Simulation summary

Experimentally, SrO (Fm-3m) has a highest zone-centre phonon of 224 cm⁻¹. When NaCl-type strontium oxide is calculated with DFT-PBE (remark: without LO-TO splitting), the highest optical phonon frequency at Γ is 191 cm-1.
When unstrained Ti (P63/mmc) is measured, the resistivity is 45.35 μΩ cm (single crystal, in the basal plane, 273 K), the resistivity is 48 μΩ cm (single crystal, along c, 273 K) and the electron–phonon coupling constant is 0.38 (by McMillan's formula, from Tc and Debye temperature, mu* = 0.13). We ran DFT-r2SCAN on face-centered cubic titanium (+1.6% biaxial strain in the (111) plane, other dimensions held) and found that its ρ_ab (phonon-limited, 300 K) is 45.23 μΩ-cm, its c-axis electron-phonon resistivity at 300 K is 45.55 μΩ-cm, its electron-phonon coupling parameter is 1.208 and its electronic mean free path at T = 300 K is 1.587 nm.
When BaMg₂P₂ in P3̄m1, no. 164 is calculated with DFT-PBEsol, the directional harmonic mean hole mass ⟨1/m_h*⟩⁻¹ is 0.337 m₀.
When Li (Im-3m) is measured, the plasma energy is 6.4 eV (Drude fit to optical data). We ran DFT-PBEsol on lithium (Li) in Fm3̄m, no. 225 and found that its N(E) within ~0.2 eV of E_F is 0.497 states/eV per atom, its average Fermi velocity is 7.954 10⁵ m/s, its direction-averaged Drude plasma frequency is 6.642 eV and its orientationally averaged ρλ figure of merit is 9.386 10⁻¹⁶ Ω m².
In the lab, Hf2InC (P63/mmc) shows a resistivity of 20 μΩ cm (polycrystal, 295 K). When hafnium indium carbide MAX phase is calculated with DFT-PBEsol, the ρ_ab (phonon-limited, 300 K) is 8.746 μΩ-cm, the c-axis electron-phonon resistivity at 300 K is 40.88 μΩ-cm, the electron-phonon coupling parameter is 0.156 and the electronic mean free path at T = 300 K is 17.36 nm.
When rhombohedral Sb in R-3m (at 1 GPa) is calculated with DFT-PBEsol, the ω_p ∥ c is 1.952 eV and the ρλ along the c-axis is 100.9 10⁻¹⁶ Ω m².
When NiRuAl in P3m1 is calculated with MACE-MPA-0 (machine-learned potential), the G_H is 86.56 GPa, the aggregate Young's modulus Y (VRH) is 227.0 GPa, the elastic stiffness coefficient c11 is 333.0 GPa, the elastic stiffness coefficient c12 is 142.4 GPa, the elastic stiffness coefficient c13 is 122.5 GPa and the elastic stiffness coefficient c33 is 365.3 GPa.
When HfSiC₂ in P3m1, no. 156 (+2% uniaxial strain along [1-100]) is calculated with rSCAN, the conduction-band effective mass is 0.35 m₀.